## Sc3Rh2Zn in P4/mmm
r2SCAN meta-GGA results
energy of formation: -0.87 eV/atom

## SnNbTiHf in P4mm, No. 99
r2SCAN meta-GGA results
lattice constant a: 3.516 Å
lattice constant c: 6.314 Å
density: 9.321 g/cm³
mean distance to the nearest neighbour: 2.904 Å

## TaNbB4 in Pmmm, 1 + 1 superlattice
r2SCAN meta-GGA results
electron-phonon coupling constant λ: 0.953
electrons' mean free path at 300 K: 5.988 nm

## Ir3Ni in Pm-3m, No. 221
HSE12s results
remark: doubtful
lowest optical phonon at the zone centre (negative if imaginary): 123.5 cm⁻¹

## ordered Sc0.5Al0.5N in P-4m2, No. 115, -1% biaxial strain in the (110) plane
TASK results
computed smallest direct gap: 4.029 eV

## ordered SnS0.8Te0.2 in R-3m, No. 166, on the lattice of Pb5S4Te
r²SCAN+rVV10 results
computed band gap: 0.00 eV

## K2TiO3 (potassium metatitanate) in Imm2, No. 44
r2SCAN meta-GGA results
remark: doubtful
mean electron mass: 3.08 m_e

## Ag8Mo in I4/mmm, No. 139
GGA-PBEsol results
bulk modulus: 115 GPa

## wurtzite boron phosphide, -1% biaxial strain in the (0001) plane
HSE06 hybrid DFT results
computed smallest direct gap: 3.730 eV
expt.: BP (F-43m): smallest direct gap = 4.25 eV (film, photo- and electroreflectance)

## SnGe4C in I-4m2, No. 119, at 3 GPa
PET-OMat-S (machine-learned potential) results
remark: without LO-TO splitting
top optical phonon: 482 cm-1

## Be2Zn3Se4Te in Imm2
PET-MAD-S 1.6+D3(BJ) (machine-learned potential) results
lowest optical phonon at the zone centre (negative if imaginary): 56.05 cm⁻¹

## M-type lutetium tantalate in C2/c, No. 15, -0.8% biaxial strain in the (001) plane
GGA-PBEsol results
lowest optical phonon at the zone centre (negative if imaginary): 107.2 cm⁻¹
mean electronic relative permittivity: 4.847
long-wavelength refractive index (mean over directions): 2.201
expt.: unstrained LuTaO4 (M'-type fergusonite, P2/a, P2/c): electronic permittivity = 4.18 (ceramic, 300 K, infrared reflectivity fit)

## AuRbH2 in R-3m, No. 166
HSE06 hybrid DFT results
energy of formation: -0.26 eV/atom

## Nb2TaZr in Fm-3m, No. 225
PBEsol+DMFT results
largest lasting moment of a d shell in the paramagnet: 0.207 μB
largest instantaneous moment of a d shell: 1.769 μB
mass enhancement of the quasiparticles: 1.085

## MgCd3SSe3 in R3m
GGA-PBEsol results
remark: doubtful
mean electronic relative permittivity: 6.614
long-wavelength refractive index (mean over directions): 2.572

## SnHf2S3Se3 in R3, No. 146
DFT-LDA results
bulk modulus: 41 GPa

## ordered Mg0.4Cd0.6S in Imm2, No. 44, +1% biaxial strain in the (100) plane
r2SCAN meta-GGA results
lowest optical phonon at the zone centre (negative if imaginary): 43.45 cm⁻¹
mean electronic relative permittivity: 4.695
long-wavelength refractive index (mean over directions): 2.167

## ordered Ge0.25Si0.75 in Pmmn, No. 59, +1.5% biaxial strain in the (001) plane
r2SCAN meta-GGA results
longest distance from Ge to its first shell of neighbours: 2.421 Å
strain normal to the (001) plane: -1.093 %

## SnSrN2 in I-42d, No. 122
SOGGA results
volume: 16.6 Å³/atom

## Nb3Zn in Pm-3m
SG4 results
density of states within about 0.2 eV of the Fermi level: 1.248 states/eV per atom
Drude plasma energy (mean over directions): 6.542 eV
resistivity times mean free path, ρλ (mean over directions): 5.860 10⁻¹⁶ Ω m²

## ordered Mg0.5Cd0.5S in P4/mmm, No. 123
optB88-vdW results
energy of formation: -1.14 eV/atom

## 1T-platinum diselenide in P-3m1, No. 164, +1% uniaxial strain along [11-20]
r²SCAN+D3(BJ) results
density of states within about 0.2 eV of the Fermi level: 0.161 states/eV per atom
mean Fermi velocity: 3.456 10⁵ m/s
energy relative to the unstrained cell: 0.863 meV/atom
uniaxial stress, positive in tension: 1.257 GPa

## ordered Cs0.75Rb1.25Te in Pm, No. 6
HSE06 hybrid DFT results
energy of formation: -1.10 eV/atom

## ordered Cs0.5K0.5H in R3m, No. 160
GGA-PBEsol results
static permittivity: 8.1